At the DFT-r2SCAN level, Ti5Ge (Cmmm) (on the lattice of Ti5Sn) shows a mean NN distance of 2.848 Å and an average of the 12 shortest interatomic distances from the Ge site of 2.939 Å.
At the MS2 level, MgLi₂SiSe₄ (I-4, #82) (remark: doubtful: it includes the strain energy of another functional's geometry) shows a formation energy per atom of -1.05 eV atom⁻¹.
According to HISS, Ga₂InBP₄ (R3m, #160) (on the lattice of InGa2BAs4) has a calculated band-gap energy of 1.06 eV.
In experiments on unstrained ZnP2 (P43212), the smallest direct gap is 2.46 eV (at an unstated temperature). At the DFT-HSE06 level, tetragonal zinc diphosphide (+1% biaxial strain in the (001) plane) shows a calculated smallest valence-to-conduction band gap at the same k-point of 2.223 eV.